DFT results

Compound  Symmetry  System  Theory  Calculated Eg (direct) [eV]  lab value
vacancy-ordered double perovskite Rb₂SnCl₆  Fm3̄m  +1% uniaxial strain parallel to [001]  HSE06  3.863  unstrained Rb2SnCl6 (Fm-3m): optical gap = 4.42 eV (powder, diffuse reflectance)